Simulation summary

RbAu (Pm-3m) | r2SCAN | cell volume per atom: 34.5 Å3/atom; vs lab value: volume = 34.41 Å³/atom (293 K, diffraction)
EuFe2As2 (I4/mmm) | MACE-MPA-0 (machine-learned potential) | cell volume per atom: 16.6 Å3/atom; vs lab value: volume = 18.50 Å³/atom (diffraction)
ordered Hf0.5Ti0.5Se2 (P-3m1) | PBE+D3(BJ) | cell volume per atom: 22.4 Å3/atom
rutile SnO2 (P42/mnm), +1.5% uniaxial strain along [001] | PBEsol | cell volume per atom: 12.2 Å3/atom; vs lab value: unstrained SnO2 (P42/mnm): volume = 11.92 Å³/atom (diffraction)
ordered PbZr0.5Ti0.5O3 (Amm2) | PBEsol | cell volume per atom: 13.5 Å3/atom
alpha-Sn (Fd-3m) | r2SCAN | cell volume per atom: 35.4 Å3/atom; vs lab value: volume = 34.19 Å³/atom (diffraction)
FePd (Pm-3m) | r2SCAN (remark: not the ground state) | cell volume per atom: 14.0 Å3/atom
ordered Mg0.5Cd0.5Al2O4 (F-43m) | MACE-MPA-0 (machine-learned potential) | cell volume per atom: 10.3 Å3/atom